When In<sub>2</sub>SiF<sub>6</sub> (space group Fm-3m, No. 225) is calculated with SevenNet-0 (machine-learned potential), the average volume per atom is 17.8 Å³ per atom. Measurements on unstrained SiC (F-43m) find a band gap of 2.3 eV. When 3C-SiC (space group F-43m, No. 216) (+1% uniaxial strain along [110]) is calculated with PW91, the calculated bandgap energy is 1.32 eV.